Simulation summary

* wurtzite InAs (space group P63mc), -1% uniaxial strain along [11-20]: PET-MAD-S 1.6 (machine-learned potential) volume 28.3 Å³ per atom [observed: unstrained InAs (F-43m): volume 27.79 Å³/atom (diffraction)]
* ordered AlP₀.₆As₀.₄ (space group Imm2, #44): PET-OMAD-S (machine-learned potential) formation energy -0.51 eV per atom
* F6 Ni1 Sn1 (space group R3̄, #148): hybrid DFT (HSE06) volume 14.0 Å³ per atom [observed: volume 13.18 Å³/atom (diffraction)]
* Ni3 Y1 Zn2 (space group P6/mmm, #191), same cell size and shape as YNi₃Cu₂: HISS density of states within about 0.2 eV of the Fermi level 0.375 states/eV per atom, largest spin moment on one atom 0.020 μB
* ordered Hf₀.₅Ti₁.₅N (space group Amm2, #38): DFT (r2SCAN) (remark: without LO-TO splitting) highest zone-center phonon frequency 614 cm⁻¹
* Hf1 O2 (space group Pmn2₁, #31): DD-RSH-CAM+SOC calculated smallest direct gap 6.880 eV [observed: Hf1 O2 (monoclinic, P21/c): smallest direct gap 5.61 eV (powder, 300 K, diffuse reflectance)]
* Hf3 S5 Te1 (space group P3m1, #156): DFT-LDA calculated band gap 0.00 eV
* Se5 Tl2 (space group I4/m, #87): DFT (r2SCAN) density 6.511 g/cm³, mean distance to the nearest neighbour 2.678 Å, lattice constant a 7.514 Å, lattice constant c 7.261 Å, mean distance from the Tl site to its 4 nearest neighbours 2.708 Å
* Cl2 Cu1 K1 (space group I4̄2d, #122): DFT (r2SCAN) lattice constant a 7.116 Å, lattice constant c 7.574 Å, density 3.006 g/cm³, mean distance to the nearest neighbour 2.529 Å, shortest distance from Cl to its first shell of neighbours 2.331 Å, longest distance from Cl to its first shell of neighbours 2.331 Å
* Cu2Al2SeSTe2 (space group C2), +1.5% uniaxial strain along [010]: mBJ calculated band gap 1.45 eV
* Ir1 Si1 Ti1 (space group Pnma, #62): PET-OMAD-S (machine-learned potential) (remark: without LO-TO splitting) highest zone-center phonon frequency 442 cm⁻¹
* RbMgH2F (space group P4/mmm), +1.5% uniaxial strain along [110]: DD-RSH-CAM calculated band gap 5.45 eV
* Zn2 Zr1 (space group P6̄2m, #189): DFT (r2SCAN) density 7.304 g/cm³, mean distance to the nearest neighbour 2.650 Å, lattice constant a 7.184 Å, lattice constant c 3.388 Å, mean distance from the Zr site to its 11 nearest neighbours 2.912 Å [observed: Zn2 Zr1 (cubic, Fd-3m): density 7.16 g/cm³]
* Ga2 In1 P1 Sb2 (space group P3m1, #156), same cell size and shape as InGa₂PAs₂: hybrid DFT (HSE06) density of states within about 0.2 eV of the Fermi level 0.042 states/eV per atom
* Ag1 Li1 Nb1 O6 Ta1 (space group R3, #146): DFT (r2SCAN) (remark: doubtful) hole mass (harmonic mean over directions) 1.926 m_e
* Pb4CdSTe4 (space group R-3m), +3% uniaxial strain along [1-100]: TM volume 31.0 Å³ per atom
* Hf1 Pd1 Ti1 W1 (space group P4mm, #99): hybrid DFT (HSE06) (remark: doubtful: it includes the strain energy of another functional's geometry) formation energy -0.36 eV per atom
* Al2 Ba1 Ga1 Si1 (space group I4mm, #107): LDA+U volume 20.8 Å³ per atom
* B1 Co2 (space group I4/mcm, #140), (001) plane strained biaxially by +1.6%, remaining dimensions unchanged: MACE-MPA-0 (machine-learned potential) lowest optical phonon at the zone centre (negative if imaginary) 141.3 cm⁻¹
* Be1 O1 (space group Pm3̄n, #223): DFT (r2SCAN) lowest optical phonon at the zone centre (negative if imaginary) 334.7 cm⁻¹, mean lattice thermal conductivity at 300 K 62.53 W/(m K), mean lattice thermal conductivity at 300 K with a single isotope of each element 62.66 W/(m K) [observed: Be1 O1 (P63mc): thermal conductivity 260 W/(m K) (ceramic, 293 K)]
* monoclinic AlNbO4 (space group C2/m), +1% biaxial strain in the (001) plane: DFT (r2SCAN) lattice constant a 12.26 Å, lattice constant b 3.804 Å, lattice constant c 6.449 Å, density 4.268 g/cm³, mean distance to the nearest neighbour 1.868 Å, shortest distance from O to its first shell of neighbours 1.793 Å [observed: AlNbO4 (C2/m): a = 12.156, b = 3.735, c = 6.489 Å (X-ray powder diffraction, on the paper's own axes)]
* ordered Zr₀.₅Ti₀.₅Zn₅ (space group C2/m, #12): vdW-DF3-opt1 volume 14.8 Å³ per atom
* ordered LiBaSb₀.₅As₀.₅ (space group P6̄m2, #187): PET-OMat-S+D3(BJ) (machine-learned potential) formation energy -0.96 eV per atom
* Al3 Pt4 Ti1 (space group P4/mmm, #123), same cell size and shape as TiRh₄Al₃: HSEsol calculated band gap 0.00 eV
* La1 Mg2 Zn2 (space group C2/m, #12): LAK calculated band gap 0.00 eV
* ordered Ge₀.₂₅Si₀.₇₅ (space group Pmn2₁, #31): DFT (r2SCAN) volume 20.7 Å³ per atom
* ordered Cd₁.₅Hg₀.₅MnTe₃ (space group P3m1, #156): hybrid DFT (HSE06) (remark: not the ground state) largest spin moment on one atom 4.680 μB
* Al1 Mg1 Zr2 (space group P4/mmm, #123): SevenNet-l3i5 (machine-learned potential) shear modulus (Hill average) 24.32 GPa, Young's modulus (Hill average) 66.41 GPa, elastic constant C11 134.1 GPa, elastic constant C12 62.85 GPa, elastic constant C13 82.33 GPa, elastic constant C33 77.44 GPa
* Hg1 Se1 Sn1 Te1 (space group P6₃mc, #186): vdW-DF volume 38.1 Å³ per atom
* Ag2CdZn3AlGaS8 (space group P1): SevenNet-l3i5 (machine-learned potential) formation energy -0.70 eV per atom
* Ge1 O3 Ti1 (space group P2₁/m, #11): r²SCAN+rVV10 volume 13.3 Å³ per atom
* Ba1 Br5 Sb1 Sr3 (space group Imm2, #44), under biaxial strain of -2.4% in the (010) plane: DFT (PBEsol) energy relative to the unstrained cell 7.102 meV/atom, mean in-plane stress, positive in tension -1.347 GPa